Computed values

alpha-rhombohedral B, -1% biaxial strain in the (0001) plane
functional: r2SCAN0
computed minimum vertical band gap: 2.872 eV
observed: B (amorphous): smallest direct gap = 1.38 eV (film, from spectral dependence of imaginary permittivity, optical constants)

α-Pt2Si, -1.5% biaxial strain in the (001) plane
functional: PBEsol
unit-cell edge length a: 3.870 Å
c: 6.053 Å
calculated density: 15.33 g cm⁻³
⟨dNN⟩: 2.456 Å
distance from platinum to the closest atom in its first coordination shell: 2.456 Å
distance from Pt to its farthest first-shell neighbor: 3.026 Å
observed: unstrained Pt2Si (I4/mmm): density = 16.268 g/cm³ (X-ray); unstrained Pt2Si (I4/mmm): a = 3.948, c = 5.963 Å (diffraction)

zinc-blende ZnS [F-43m], -1% uniaxial strain along [110]
functional: r2SCAN
computed minimum vertical band gap: 2.694 eV
observed: unstrained ZnS (zinc blende, F-43m): band gap = 3.7 eV

antifluorite Li2Te
functional: mBJ
computed electronic band gap: 3.28 eV

K2PtCl6-type Rb2TiCl6
functional: PBE
computed electronic band gap: 2.15 eV

antifluorite K2PtCl6 [Fm-3m, #225]
functional: WC
computed minimum vertical band gap: 1.563 eV

K4HI3 [Pm-3m, #221]
functional: PET-OMAD-S (machine-learned potential)
bulk modulus B0: 13 GPa

zinc-blende GaAs [F-43m, #216]
functional: rVV10
remark: doubtful: the gap is so narrow that the bands may be inverted
electron effective mass m*: 0.01 m_e
observed: electron mass = 0.067 m_e (cubic, 300 K)

GaBAs2 [R3m, #160]
functional: PBEsol
arithmetic mean of the Voigt and Reuss shear moduli: 64.42 GPa
Young's modulus (Voigt–Reuss–Hill average): 156.6 GPa
c11: 174.0 GPa
c12: 44.70 GPa
c13: 42.04 GPa

ZnGeO3 [R-3c, #167]
functional: PBEsol
lowest zone-center optical phonon frequency (negative if imaginary): -124.4 cm-1

cubic CdS [F-43m, #216], +2.25% biaxial strain in the (110) plane
functional: MACE-MPA-0 (machine-learned potential)
strain energy: 6.574 meV atom⁻¹
direction-averaged in-plane stress σip (positive for tension): 1.789 GPa

TaZn2 [Fd-3m, #227]
functional: PET-MAD-S 1.6 (machine-learned potential)
volume: 14.5 Å³/atom